DFT results

C6H8N10O10 (space group P-1), -1.6% biaxial strain in the (010) plane | B3PW91 | calculated band gap: 3.91 eV
orthorhombic CBr2Se4 (space group Pna21), +1.5% uniaxial strain along [010] | HSE06+D3 | calculated band gap: 2.48 eV
monoclinic InAl5As5Sb (space group Cm) | evGW0@r2SCAN | calculated band gap: 1.78 eV
monoclinic ordered RbKZnSi0.5Ge0.5 (space group Cm), Cm order with 50% unlike pairs | GGA-PBEsol | calculated band gap: 0.39 eV
orthorhombic Mn2Fe3Pt2Ni (space group Pmm2), at 6 GPa | r²SCAN (remark: not the ground state) | calculated band gap: 0.00 eV
cubic krypton (space group Fm-3m) | revTPSS | calculated band gap: 7.87 eV; vs experiment: Kr (solid): band gap = 11.6 eV (direct)
orthorhombic AgCd2GaS4 (space group Pmn21), -4.5% biaxial strain in the (001) plane, other dimensions held | HSE | calculated band gap: 2.36 eV; vs experiment: unstrained AgCd2GaS4 (orthorhombic, Pmn21): optical gap = 2.15 eV (300 K)
orthorhombic Ba3Ge2Si2 (space group Immm), at 6 GPa | r2SCAN-L | calculated band gap: 0.00 eV
tetragonal AgIn3N2Se2 (space group P-4m2) | HSE | calculated band gap: 0.00 eV
orthorhombic C5H5Br2N (space group Pca21), at 1.5 GPa | vdW-DF3-opt2 | calculated band gap: 2.32 eV
tetragonal CsRbIrCl4Br2 (space group I-4m2) | DFT-LDA | calculated band gap: 0.00 eV
monoclinic Cr7Ga3 (space group C2/m), +4.5% uniaxial strain along [010], other dimensions held | r²SCAN (remark: doubtful) | calculated band gap: 0.00 eV
rhombohedral bismuth oxide fluoride (space group R-3m), +1.5% shear strain between [1-100] and [0001] | rVV10 | calculated band gap: 2.71 eV; vs experiment: unstrained BiOF (P4/nmm): band gap = 3.4 eV
Pt3ZnSb2 (space group Cmcm) | SOGGA11 | calculated band gap: 0.00 eV
rhombohedral InGa4As3Bi2 (space group R3m), on the lattice of InGa4As3Sb2 | GGA-PBEsol | calculated band gap: 0.00 eV
trigonal SrSiV2O8 (space group P-3m1) | HSEsol (remark: doubtful: the cell's symmetry or starting geometry may have kept it from a lower structure) | calculated band gap: 4.42 eV
hexagonal Y3Pt2Hg3 (space group P-62m) | r²SCAN | calculated band gap: 0.00 eV
AgCNS (space group C2/c), +2.25% shear strain between [100] and [010] | evGW0@r2SCAN | calculated band gap: 3.90 eV; vs experiment: AgCNS (C2/c): band gap = 3.4 eV (powder, nanostructure, diffuse reflectance)
Cd2Zn2STe3 (space group R3m) | B1WC | calculated band gap: 0.92 eV
tetragonal Y4Rh2Co2BC (space group I4/mmm), -0.5% uniaxial strain along [001] | HSE | calculated band gap: 0.00 eV
triclinic SnTeS4 (space group P1) | HSE06+D3 | calculated band gap: 1.84 eV
CaSn2Zn3O6 (space group P4mm) | rev-vdW-DF2 | calculated band gap: 0.00 eV
monoclinic Co2CuIn4 (space group C2/m), on the lattice of Co2CuAl4 | HSE | calculated band gap: 0.00 eV
trigonal CdSnS (space group P3m1), -1.2% biaxial strain in the (0001) plane | HSE12s | calculated band gap: 0.00 eV
tetragonal Ni5GeSi (space group P4/mmm) | r2SCAN+rVV10 | calculated band gap: 0.00 eV
rhombohedral Bi3SbSeTe5 (space group R3m), +1% biaxial strain in the (0001) plane | HSE06+D3 | calculated band gap: 0.70 eV
tetragonal Au3InSn2 (space group P4mm) | r2SCAN+rVV10 | calculated band gap: 0.00 eV
alpha-vanadia (space group Pmmn) | HSE (remark: doubtful: it relaxed to a cell whose proportions differ from the given one's by over 8%) | calculated band gap: 3.65 eV; vs experiment: optical gap = 2.31 eV (powder, diffuse reflectance)
orthorhombic ordered SnSe0.5Te0.5 (space group Pmn21), +0.8% uniaxial strain along [100] | evGW@r2SCAN | calculated band gap: 0.77 eV
cubic La3Pt3Bi4 (space group I-43d), +2% biaxial strain in the (001) plane | GGA-PBEsol | calculated band gap: 0.00 eV
hexagonal Mg3S2Se (space group P63mc), at 2 GPa | B3PW91 | calculated band gap: 4.48 eV
Te2SeSO8 (space group Cm), -2.4% uniaxial strain along [100] | DD-r2SCANH | calculated band gap: 5.01 eV